DFT results

| Compound | Symmetry | System | measured | Functional | Remark | Result |
|---|---|---|---|---|---|---|
| Ca3LaRh4Sn8 | Cm, #8 | under an applied pressure of 3 GPa | - | DFT (r2SCAN) | - | DOS within ~0.4 eV of EF 0.362 states/eV per atom |
| FeCoPt | Pnma, #62 | - | - | EAM (force field) | - | lowest optical-branch frequency at the BZ center (negative for an imaginary mode) 64.75 cm⁻¹ |
| LiCu2TaSeS3 | Ima2 | - | - | MACE-MPA-0 (machine-learned potential) | - | formation enthalpy -0.78 eV atom⁻¹ |
| In4CaBi2 | C2/m | - | - | DFT (PBEsol) | - | average first-shell bond length around the In site 3.348 Å |
| lithium niobate-type zinc metagermanate | - | (11-20)-plane biaxial strain: -1.6% | - | DFT (r2SCAN) | - | theoretical energy gap 2.60 eV |
| La2MnFeO6 | R-3 | - | - | hybrid DFT (HSE06) | - | max. atomic spin moment ms 3.524 μ_B |
| Ta3NbC4 | Fmm2, #42 | keeping the NbW3C4 lattice | - | PBEsol+DMFT | - | largest paramagnetic-state d-shell local moment at long times 0.087 μ_B; maximum instantaneous local moment of a d shell 1.657 μ_B; quasiparticle mass enhancement factor m*/mb 1.018 |
| C3H6CrN2O6 | P21/m, #11 | (001)-plane biaxial strain: -1.5% | - | PBEsol0 | - | theoretical energy gap 3.59 eV |
| K2PdHg2Cl8 | C2/m, #12 | (100)-plane biaxial strain: -1.5% | - | sX-LDA | - | theoretical min. direct gap 3.345 eV |
| Pb3S2Se | P63/mmc, #194 | - | - | DFT (LDA) | doubtful: it includes the strain energy of another functional's geometry | formation enthalpy -0.44 eV atom⁻¹ |
| 4H-silicon carbide | - | - | SiC (R3m): volume 10.33 Å³/atom (diffraction) | PET-OMat-S (machine-learned potential) | - | volume per atom 10.5 Å^3/atom |
| NaAu2As | Cmcm, #63 | - | - | DFT (r2SCAN) | - | calculated density 9.226 g/cm³; mean nearest-neighbour distance 2.584 Å; a-axis length 4.717 Å; lattice parameter b 9.863 Å; c-axis length 7.611 Å; avg. NN distance at the Na site (16 neighbors) 3.510 Å |